C16H8I2N2O2 (P21/c): theory against experiment

Volume. Calculations give 11.72 Å³/atom with r2SCAN+rVV10. Experiment gives 12.25 Å³/atom (273 K, diffraction).